USbTe (P4/nmm) by DFT (PBEsol) → calculated band gap 0.00 eV; vs experiment: band gap = 0 eV (a metal, no gap)
CaLiGa3 (I-4m2) by HISS → calculated band gap 0.00 eV
Ti6GeSb (C2/m), 2 + 2 superlattice by WC → calculated band gap 0.00 eV
Rb2AgCuTe2 (P-6m2) by DFT (PBEsol) → calculated band gap 0.33 eV
Ti2Cd (I4/mmm) by DFT (PBEsol) → calculated band gap 0.00 eV
Sc2Ni8ZnAu (P-4m2), 2 + 2 superlattice by mBEEF → calculated band gap 0.00 eV
MgHgS2 (I-42d) by evGW0@r²SCAN → calculated band gap 2.66 eV
MgCdAt4 (P2221), 4 + 4 superlattice by DFT (PBEsol) → calculated band gap 1.68 eV